First-principles data

## 1T-TaS2, two-dimensional crystal, 3-layer slab
revPBE results
work function φ: 5.04 eV
measured: TaS2 (P-3m1): work function = 5.2 eV

## (11-20)-oriented hcp Re surface, t_film = 11.0 Å
r²SCAN results
work function φ: 4.52 eV
measured: work function = 5.08 eV (single crystal, (11-20) face, clean surface, field emission)

## Ag [Fm-3m], (111) surface, 9.4 Å film
PBE+D3(BJ) results
work function φ: 4.48 eV
measured: work function = 4.6 eV (fcc, (111) face, 300 K, UPS secondary electron cutoff)

## (010)-oriented marcasite-type CuSe2 surface, t_film = 6.1 Å
GGA-PBE results
work function φ: 5.14 eV

## (010)-oriented TiPtSi surface [Pnma], t_film = 7.6 Å
HSEsol results
work function φ: 4.70 eV

## TaAs2 [C2/m], (001) surface, 13.5 Å film
r²SCAN results
work function φ: 5.07 eV

## (11-20)-oriented hexagonal WN surface [P-6m2], t_film = 4.3 Å
GGA-PBE results
work function φ: 4.41 eV
measured: WN (phase not stated): work function = 5 eV (capacitor top electrode material)

## (110)-oriented Ti2RuCu surface [P4/mmm], t_film = 4.3 Å
rev-vdW-DF2 results
work function φ: 4.40 eV

## BaCr2As2 [I4/mmm], (101) surface, 3.8 Å film
GGA-PBEsol results
remark: not the ground state
work function φ: 3.95 eV

## CoSb2O6 [P42/mnm], (100) surface, 4.7 Å film
GGA-PBEsol results
work function φ: 6.25 eV

## (100)-oriented HfTiGeSi3 surface [C2], t_film = 8.6 Å
GGA-PBE results
work function φ: 4.06 eV

## ScCd3, (0001) film, about 7 Å thick, with Mg for the outermost Cd
GGA-PBEsol results
work function φ: 3.90 eV

## (11-20)-oriented AlB2-type CaGa2 surface, t_film = 10.8 Å
GGA-PBE results
work function φ: 3.97 eV

## MnPtS4 [P2/m], two-dimensional crystal, 2-layer slab
LDA results
work function φ: 5.93 eV

## (010)-oriented Hf2V2CN3 surface [C2/m], t_film = 4.6 Å
GGA-PBEsol results
work function φ: 3.73 eV

## Rh, (111)-oriented slab, ~9 Å thick
SCAN results
work function φ: 5.13 eV